Computed values

At the PBE level, the (010) surface of Al4P2AsSb in Cm (8.1 Å film) shows a surface energy of 0.6 J/m2.
According to RPBE+D3, a substitutional Cd impurity at the Bi site (3-fold site) in Bi2InGaO6 in R3 (1-in-6 replacement) has a calculated widest gap near the Fermi level of 2.003 eV and a calculated gap between filled and empty levels of 0.000 eV.
In experiments on bulk SiC (3C, F-43m), the band gap is 2.36 eV (300 K). According to HSE06@PBE, a (110) slab of zinc-blende silicon carbide (H-terminated 4.6 Å slab) has a calculated band gap of 3.7 eV.
At the PBE+D3(BJ) level, a two-dimensional (2D) nanosheet of BiSbS3 in C2/m (2L) shows an electron affinity of 5.2 eV.
According to PBE, substitutional Sb in In (indium) in Fm-3m (1-in-27 replacement) has a density of states within about 0.4 eV of the Fermi level of 0.456 states/eV per atom.
At the PBE level, a (110) slab of HfZrN2 in P4/mmm (4.6 Å thick film) shows a mean distance to the nearest neighbour of 2.217 Å, a distance between the film's outermost nuclei of 2.380 Å and a shortest distance between two atoms of 2.176 Å.
According to r2SCAN, PbLa2O4 in Cmcm has an energy of formation of -2.8 eV/atom.
According to MACE-MPA-0+D3(BJ) (machine-learned potential), Bi3TeSe2 in P3m1 has a bulk modulus of 38 GPa.
At the PBE+D3 level, Cs2SnGeCl6 in P4/mmm shows an energy of formation of -1.6 eV/atom.
According to MACE-MPA-0 (machine-learned potential), CuCoAl2 in P4/mmm has a volume of 12 Å³/atom.
According to SCAN, a (11-20) slab of Sn2CGe in P3m1 (7.9 Å thick film) has an ionization energy of 4.6 eV.
According to PBEsol, a two-dimensional (2D) nanosheet of WVSeS3 has a density of states within about 0.4 eV of the Fermi level of 0.478 states/eV per atom and an energy of mixing from WVS4 and WVSe4 as such sheets of 0.444 meV/atom.
As measured, K6ZnS4 (P63mc) has a = 9.779, c = 7.623 Å (powder X-ray diffraction). According to PBEsol, K6ZnS4 in P63mc has a lattice constant a of 9.679 Å and a lattice constant c of 7.545 Å.
At the LDA level, a neutral In vacancy defect (site 1 of 5) in In5PAs4 in Cm (30-atom supercell, referenced to the pure elements) (remark: doubtful: it includes the strain energy of another functional's geometry) shows a defect formation energy of 3.6 eV.
At the PBEsol level, Ga2AlP2As in Imm2 shows a bulk modulus of 80 GPa.
At the PBEsol level, a two-dimensional (2D) nanosheet of ZrSeTe in P3m1 (2L) (remark: doubtful) shows a work function of 5.1 eV.